First-principles data

GaAl2Sb3 (I-4m2), pressure: 1 GPa by r2SCAN → V/N 29 Å3/atom
AgCu8 (I4/mmm), (001) in-plane biaxial strain of +0.8% by BEEF-vdW → V/N 13 Å3/atom
Tl2NaInF6 (I4/m) by PBEsol → V/N 16 Å3/atom
ZrTeHBr (R3m) by SevenNet-0+D3(BJ) (machine-learned potential) → V/N 20 Å3/atom
SrAl2O4 (Fd-3m) by PET-MAD-S 1.6+D3(BJ) (machine-learned potential) → V/N 11 Å3/atom; vs measured: SrAl2O4 (P21): volume = 13.71 Å³/atom (diffraction)
diamond (C) by r2SCAN+rVV10 → V/N 6 Å3/atom; vs measured: volume = 5.67 Å³/atom (303 K, diffraction)
MgYPdGa (F-43m) by PET-MAD-S 1.6 (machine-learned potential) → V/N 19 Å3/atom
CaCdV2O7 (C2) by r2SCAN → V/N 14 Å3/atom
MgSbO2F (P21/m), -1% [001] uniaxial strain by r2SCAN+rVV10+SOC → V/N 13 Å3/atom
Sr4TeSI2 (P2/m) by r2SCAN+SOC → V/N 35 Å3/atom
zinc-blende CdSe (F-43m), -1.5% uniaxial strain along [110] by SevenNet-l3i5 (machine-learned potential) → V/N 30 Å3/atom; vs measured: unstrained CdSe (P63mc): volume = 28.05 Å³/atom (diffraction)
MgScAuCu (F-43m) by LDA → V/N 16 Å3/atom
Ir2PtCuAl4 (C222) by MACE-MPA-0 (machine-learned potential) → V/N 14 Å3/atom
TiGeTe (P4/nmm) by MACE-MPA-0 (machine-learned potential) → V/N 19 Å3/atom
CaZrSn2O7 (C2) by MACE-MPA-0 (machine-learned potential) → V/N 16 Å3/atom
IrRh2Zn (I4/mmm) by LAK → V/N 14 Å3/atom
Pb2SnSTe2 (P3m1), (0001) in-plane biaxial strain of -0.8% by r2SCAN+rVV10 → V/N 30 Å3/atom
Ti3Mo2Pt (P4/mmm) by PBEsol → V/N 15 Å3/atom
Ga3AlP2Sb2 (Cmm2), +1.5% [001] uniaxial strain by SevenNet-0 (machine-learned potential) → V/N 25 Å3/atom
In2B3As3Sb2 (Imm2), pressure: 16 GPa by PBEsol → V/N 18 Å3/atom
Cs3Au3P2 (R-3m), +0.75% [11-20] uniaxial strain by HSE06 → V/N 34 Å3/atom
Y2CN2O2 (P63/mmc) by r2SCAN → V/N 14 Å3/atom
YRh2NiB (P4/mmm) by PBEsol → V/N 14 Å3/atom
CoTeI (Pmmn), pressure: 2 GPa by vdW-DF2 → V/N 28 Å3/atom